First-principles data

[PBEsol] YSAt [P2_1/m], cell parameters taken from BiSAt: lowest zone-center optical phonon frequency (negative if imaginary) = 38.10 cm^-1, relative permittivity εr (electronic contribution, averaged over directions) = 5.117, long-wavelength index of refraction (isotropic average) = 2.262
[LDA] BaSrGe [F-43m]: lowest zone-center optical phonon frequency (negative if imaginary) = 97.86 cm^-1
[HSE06] LiAgS [F-43m]: lowest zone-center optical phonon frequency (negative if imaginary) = 145.6 cm^-1
[PBEsol] ZnYAl4 [P-3m1]: lowest zone-center optical phonon frequency (negative if imaginary) = -30.62 cm^-1
[HSE06] Na2Li2SrP2 [R-3m]: lowest zone-center optical phonon frequency (negative if imaginary) = 104.5 cm^-1
[HSE06] kesterite Ag2ZnGeS4, cell parameters taken from Ag2ZnSiS4: lowest zone-center optical phonon frequency (negative if imaginary) = 31.17 cm^-1
[r2SCAN] Ba4Zn2SbAsBi2 [Cm]: lowest zone-center optical phonon frequency (negative if imaginary) = 37.39 cm^-1
[PET-OMAD-S (machine-learned potential)] ordered Ba0.5Ca0.5As [P-6m2]: lowest zone-center optical phonon frequency (negative if imaginary) = 95.24 cm^-1
[PET-OMat-S (machine-learned potential)] InCu3S2 [C2/m]: lowest zone-center optical phonon frequency (negative if imaginary) = 26.65 cm^-1
[r2SCAN+D3(BJ)] CaCl2 [R-3m]: lowest zone-center optical phonon frequency (negative if imaginary) = 172.1 cm^-1, orientation-averaged phonon thermal conductivity at 300 K = 3.262 W m⁻¹ K⁻¹, directionally averaged lattice thermal conductivity at 300 K without isotope scattering = 3.295 W m⁻¹ K⁻¹; vs experimental value: CaCl2 (Pnnm): thermal conductivity 0.04 W/(cm K)
[PBEsol] KSbS2 [C2/c], +0.75% [010] uniaxial strain: lowest zone-center optical phonon frequency (negative if imaginary) = 53.58 cm^-1, orientation-averaged phonon thermal conductivity at 300 K = 1.285 W m⁻¹ K⁻¹, directionally averaged lattice thermal conductivity at 300 K without isotope scattering = 1.288 W m⁻¹ K⁻¹; vs experimental value: unstrained KSbS2 (C2/c): thermal conductivity 1.58 W/(m K) (300 K)
[PBEsol] Sc3IrGa2AlGe2 [Amm2]: lowest zone-center optical phonon frequency (negative if imaginary) = 116.6 cm^-1, electron-phonon coupling strength λ = 0.240, electron MFP at 300 K = 8.693 nm
[HSE06+D3(BJ)] SnS2 [R-3m], +1.6% (0001) biaxial strain, out-of-plane dimension fixed: lowest zone-center optical phonon frequency (negative if imaginary) = 26.46 cm^-1
[r2SCAN+D3(BJ)] Ba2TlO3Br [P4/nmm]: lowest zone-center optical phonon frequency (negative if imaginary) = -29.81 cm^-1, relative permittivity εr (electronic contribution, averaged over directions) = 4.708, long-wavelength index of refraction (isotropic average) = 2.170
[PBEsol] NbRuRhCu [Pmmm]: lowest zone-center optical phonon frequency (negative if imaginary) = 141.2 cm^-1, electron-phonon coupling strength λ = 0.414, electron MFP at 300 K = 4.385 nm
[r2SCAN] Al4N3P [P-43m], biaxial ε∥ = +2.25%, (001) plane: lowest zone-center optical phonon frequency (negative if imaginary) = 247.3 cm^-1, orientation-averaged phonon thermal conductivity at 300 K = 59.06 W m⁻¹ K⁻¹, κ_lat ⊥ c at 300 K = 60.26 W m⁻¹ K⁻¹, κph ∥ c at 300 K = 56.68 W m⁻¹ K⁻¹, directionally averaged lattice thermal conductivity at 300 K without isotope scattering = 59.08 W m⁻¹ K⁻¹
[AM05] Co2TiSi2 [I4/mmm]: lowest zone-center optical phonon frequency (negative if imaginary) = 182.3 cm^-1
[PBEsol] γ'-MoC, at 4 gigapascals: lowest zone-center optical phonon frequency (negative if imaginary) = 153.3 cm^-1
[r2SCAN] MgZnS2 [R3m]: lowest zone-center optical phonon frequency (negative if imaginary) = 78.38 cm^-1, orientation-averaged phonon thermal conductivity at 300 K = 16.39 W m⁻¹ K⁻¹, κ_lat ⊥ c at 300 K = 17.63 W m⁻¹ K⁻¹, directionally averaged lattice thermal conductivity at 300 K without isotope scattering = 17.15 W m⁻¹ K⁻¹
[PBEsol] Ba2Rh2Zn [R-3m] (remark: doubtful: the cell's symmetry or starting geometry may have kept it from a lower structure): lowest zone-center optical phonon frequency (negative if imaginary) = 27.27 cm^-1
[PBEsol] SnPbScI7 [Cm]: lowest zone-center optical phonon frequency (negative if imaginary) = 13.91 cm^-1, relative permittivity εr (electronic contribution, averaged over directions) = 7.192, long-wavelength index of refraction (isotropic average) = 2.682
[PBEsol] GaSb-I, +2% (001) biaxial strain, out-of-plane dimension fixed: lowest zone-center optical phonon frequency (negative if imaginary) = 208.1 cm^-1
[PBEsol] Sr2IrH5 [I4mm], +3.6% axial strain along [001] at fixed cross-section: lowest zone-center optical phonon frequency (negative if imaginary) = 107.1 cm^-1
[HSE06] Sn2SiGe3 [Cm]: lowest zone-center optical phonon frequency (negative if imaginary) = 66.67 cm^-1